DFT results

| crystal | symmetry | case | theory | remark | result | observed |
|---|---|---|---|---|---|---|
| (001)-oriented scheelite ZrGeO4 surface | - | 7.9 Å thick layer | HSE06@PBE | - | IP 8.76 eV | - |
| TiSiN2O | No. 9 | - | DFT-PBEsol | - | atomic volume 14.1 A^3/atom | - |
| Ga2InSb3 | No. 156 | substitutional tellurium on the antimony site (next to 3 Ga and 1 In), 1/12 substitution | DFT-PBE | - | cell length a 4.534 Å; length of lattice vector c 11.03 Å; average of the 4 shortest interatomic distances from the doping site 2.882 Å; lattice volume change on a per-atom basis 1.581 % | - |
| Cs2HfTiBr6 | P-3m1 | - | DFT (LDA) | doubtful: it includes the strain energy of another functional's geometry | heat of formation -1.67 eV per atom | - |
| alpha-SnO | P4/nmm | sheet, 4 layers | rev-vdW-DF2 | - | mean nearest-neighbor separation 2.245 Å; vertical distance between the top and bottom atoms 17.02 Å; average interlayer spacing 4.890 Å | - |
| (11-20)-oriented anti-CdCl2-type Cs2O surface | - | 10.3 Å thick layer | DFT-r2SCAN | - | specific surface energy 0.23 J/m² | - |
| (0001)-oriented Al2Li3 surface | No. 166 | 4.7 Å thick layer | DFT (LDA) | - | DOS within ~0.2 eV of EF 0.561 states/eV per atom | - |
| MoW3Te8 | No. 6 | substitutional bismuth on the tellurium site (site 6 of 8), 12.5% Bi substitution | optB86b-vdW | - | DOS within ~0.4 eV of EF 0.374 states/eV per atom | - |
| In3AlP4 | No. 215 | neutral phosphorus-site vacancy, 32-atom host supercell, chemical potentials taken from the elemental phases | MACE-MPA-0 (machine-learned potential) | - | energy of formation 2.25 eV | - |
| SnGe2 | No. 164 | - | DFT (LDA) | - | DOS within ~0.4 eV of EF 0.059 states/eV per atom | - |
| TaW2 | Fmmm | - | DFT-PBE | - | DOS within ~0.2 eV of EF 0.444 states/eV per atom; ⟨vF⟩ 7.883 10⁵ m/s | - |
| GeSi5N8 | No. 6 | substitutional carbon on the nitrogen site (site 1 of 8), 1/24 substitution | DFT (LDA) | - | M_tot per cell 1 Bohr magnetons; largest single-site spin moment (m_max) 0.224 Bohr magnetons | - |
| Bi4Sb2STe8 | No. 12 | freestanding sheet, 2 layers thick | r2SCAN+rVV10 | - | IP 5.19 eV | - |
| Be4CuCd | F-43m | neutral Cu-on-Be antisite, 24-atom cell | DFT-PBE | - | average nearest-neighbor outward relaxation at the defect site 0.032 Å; largest atomic shift in the host crystal 0.055 Å | - |
| (110)-oriented Al4CuAu surface | No. 67 | 6.6 Å thick layer | DFT-PBEsol | - | specific surface energy 1.05 J/m² | - |
| (010)-oriented Zn2CdSe3 surface | No. 44 | 12.5 Å thick layer | PBE0@PBE | - | computed VBM–CBM gap 2.88 eV | - |
| TiHfC2 | No. 123 | substitutional vanadium on the titanium site, 1/8 substitution | MACE-MPA-0 (machine-learned potential) | - | energy of substitution 1.17 eV | - |
| HfZrP2Cl2 | Pm | sheet, 1 layer | DFT (LDA) | doubtful: it includes the strain energy of another functional's geometry | heat of formation -1.17 eV per atom | - |
| (110)-oriented rocksalt SnSe surface | - | 6.3 Å thick layer | DFT (LDA) | - | work function φ 4.33 eV | SnSe (Pnma): work function = 3.9 eV |
| Ag2CuSn | Pmn21 | (100) surface, 9.2 Å film | PET-MAD-S 1.6 (machine-learned potential) | - | specific surface energy 0.79 J/m² | - |
| Ru2CoCuAl2 | Cmmm | (100) surface, 4.1 Å film | DFT-PBE | - | work function φ 4.55 eV | - |
| (110)-oriented monoclinic Ga2O3 surface | - | 6.0 Å thick layer | DFT-PBEsol | doubtful: the cells may differ in a second way, such as a distortion that only some of them made, so their differences needn't come from the stated change | computed lowest direct band-gap energy E_dir 2.321 eV | bulk Ga2O3 (β, C2/m): smallest direct gap = 4.9 eV (ARPES) |
| PtNi | - | (110)-oriented film, ≈12-Å-thick layer, film plane {100} in the underlying cubic frame | DFT-PBEsol | - | computed VBM–CBM gap 0.00 eV | - |
| Mo | No. 229 | - | DFT-r2SCAN | - | atomic volume 15.6 A^3/atom | volume = 15.59 Å³/atom (diffraction) |